Calculations on TbAl<sub>4</sub> [Imma] with PBEsol yield a largest on-site spin moment of 5.903 Bohr magnetons. With HSE06, we obtain for WTiS<sub>2</sub>Te<sub>2</sub> [P-6m2] a largest on-site spin moment of 0.342 Bohr magnetons. Calculations on TiNbO<sub>4</sub> [Cmmm] with PBE yield a largest on-site spin moment of 0.254 Bohr magnetons. Calculations on a neutral vacant germanium site (VGe) (site 1 of 2) in GeSi<sub>2</sub>N<sub>4</sub> [Pm] (28-atom cell) with PBEsol (remark: doubtful) yield a largest on-site spin moment of 0.683 Bohr magnetons. Calculations on manganese sulfide [R-3m] with PBE yield a largest on-site spin moment of 4.145 Bohr magnetons. Experiment gives MnS (α, Fm-3m) an ordered moment of 5 μB (for Mn, low temperature, neutron diffraction). With PBEsol, we obtain for Eu<sub>4</sub>SeS<sub>3</sub> [Pm-3m] a largest on-site spin moment of 6.545 Bohr magnetons and a mixing enthalpy with respect to Fm-3m EuS and Fm-3m EuSe of 14.77 meV atom⁻¹. Calculations on the (0001) facet of ilmenite-type nickel titanate (9.2 Å film) with PBEsol+U yield a largest on-site spin moment of 1.648 Bohr magnetons. With r2SCAN0, we obtain for spinel cadmium chromium selenide [Fd-3m] a largest on-site spin moment of 3.241 Bohr magnetons. Calculations on Gd<sub>3</sub>InN [Pm-3m] with r²SCAN yield a largest on-site spin moment of 6.929 Bohr magnetons. With PBEsol, we obtain for CrMnO4 [P21/m] a largest on-site spin moment of 2.795 Bohr magnetons. With HSE03, we obtain for stannite-type copper manganese tin sulfide a largest on-site spin moment of 4.154 Bohr magnetons. As measured, Cu2MnSnS4 (I-42m) has an ordered moment of 4.28 μB (single crystal, for Mn, 2 K, single-crystal neutron diffraction). Calculations on Li<sub>2</sub>ReCl<sub>6</sub> [R-3] with LDA yield a largest on-site spin moment of 2.194 Bohr magnetons. Calculations on nickel oxide [R-3m] (under -3% of biaxial strain in the (0001) plane) with LAK yield a largest on-site spin moment of 1.592 Bohr magnetons. As measured, unstrained NiO (NaCl type, rhombohedrally distorted, R-3m) has an ordered moment of 1.8 μB (for Ni). With PBEsol, we obtain for CsCrS2 [R-3m] a largest on-site spin moment of 2.731 Bohr magnetons. Calculations on FeVO<sub>3</sub> [R3c] with HSE03 yield a largest on-site spin moment of 4.236 Bohr magnetons. Calculations on TiTaO4 [Cmmm] with PBE yield a largest on-site spin moment of 0.389 Bohr magnetons.